We ran DFT (r2SCAN) on hexagonal ZrSc$_{3}$O (No. 194) and found that its computed VBM–CBM gap is 0.00 eV.

We ran DFT (r2SCAN) on TaV2C2 (P-3m1) (no spin) and found that its computed VBM–CBM gap is 0.00 eV.

We ran r2SCAN+U on orthorhombic Fe$_{2}$Sr$_{3}$O$_{5}$ (No. 71) and found that its computed VBM–CBM gap is 1.45 eV.

We ran rev-vdW-DF2 on orthorhombic SnO (No. 64) and found that its computed VBM–CBM gap is 1.38 eV. Experiment gives SnO (P4/nmm) a band gap of 0.7 eV (indirect, approximate).

When monoclinic BaBiO$_{5}$N (No. 8) is calculated with hybrid DFT (HSE06), the computed VBM–CBM gap is 3.36 eV.

We ran DD-r2SCANH with spin-orbit coupling on triclinic CaSb$_{4}$O$_{8}$ (No. 2) and found that its computed VBM–CBM gap is 3.27 eV.

When orthorhombic ordered Mg$_{0.25}$Zn$_{0.75}$O (No. 31) is calculated with G0W0 with spin-orbit coupling, the computed VBM–CBM gap is 3.81 eV. Experiment gives Mg0.25Zn0.75O (alloy, wurtzite, P63mc) a band gap of 3.8 eV (film, 300 K, optical absorption).

When triclinic Mo$_{3}$Li$_{2}$S$_{4}$ (No. 1) is calculated with hybrid DFT (HSE06), the computed VBM–CBM gap is 2.16 eV.

When orthorhombic MgB$_{2}$O$_{4}$ (No. 60) is calculated with hybrid DFT (HSE06), the computed VBM–CBM gap is 6.99 eV.

When RbCuTe3 (P-1) is calculated with hybrid DFT (HSE06), the computed VBM–CBM gap is 0.75 eV.

We ran hybrid DFT (HSE06) on orthorhombic IrS$_{2}$ (No. 62) and found that its computed VBM–CBM gap is 1.12 eV. Measurements on IrS2 (Pnma) find a band gap of 0.9 eV (powder, 300 K, optical absorption).

We ran DFT (r2SCAN) on cubic Co$_{24}$Mn$_{5}$ (No. 217) and found that its computed VBM–CBM gap is 0.00 eV.